First-principles data

| Compound | Symmetry | Case | experimental value | Theory | Remark | Result |
|---|---|---|---|---|---|---|
| CdI2-type HfS$_{2}$ | - | [1-100], [0001] shear strain component = +2.25% | unstrained HfS2 (CdI2 type, P-3m1): static permittivity 23.1 (in the basal plane, 298 K, infrared reflectance) | PBE+D3(BJ) | - | static dielectric constant 30.2 |
| SrCaCr2O5 | Pmmm | - | - | HSEsol | not the ground state | magnetization M 0.66 μ_B/atom |
| fcc Co | - | non-spin-polarized | - | MS2 | - | electronic density of states near the Fermi level (within about 0.4 eV) 1.572 states/eV per atom |
| c-BN | - | (001) plane strained biaxially by -2% | BN (hexagonal (layered), P63/mmc): smallest direct gap 6.42 eV (film, 300 K, photocurrent excitation spectroscopy) | HSE06@PBE | - | calculated direct gap E$_{g}$,dir 10.53 eV |
| ordered Ge$_{0.5}$Si$_{0.5}$O$_{2}$ | C2 | -3.6% biaxial strain in (001), no Poisson relaxation | - | DFT-PBE | - | calculated direct gap E$_{g}$,dir 4.299 eV |
| RhPt | R-3m | [1-100], [11-20] shear strain component = +1.2% | - | DFT-PBEsol | - | electronic density of states near the Fermi level (within about 0.2 eV) 1.677 states/eV per atom; average electron speed at the Fermi level 4.357 10⁵ m/s; E$_{strain}$ 0.697 meV per atom; τ 1.332 GPa |
| simple cubic Sb | - | - | Sb (amorphous): band gap 0.1 eV | DFT-r2SCAN | - | calculated bandgap energy 0.00 eV |
| CrMoO$_{6}$ | P4/mmm | at 2.5 GPa | - | DFT-PBEsol | doubtful | electronic density of states near the Fermi level (within about 0.2 eV) 0.466 states/eV per atom |